hexagonal TiCrP (P-62m), +2.4% equibiaxial strain in (0001) / MS-B86bl / mean atomic volume: 13 Å3/atom [measured: unstrained TiCrP (P-62m): volume = 12.96 Å³/atom (diffraction)]
rhombohedral V2Se3 (R-3c) / r²SCAN (remark: not the ground state; doubtful) / formation enthalpy: -0.8 eV/atom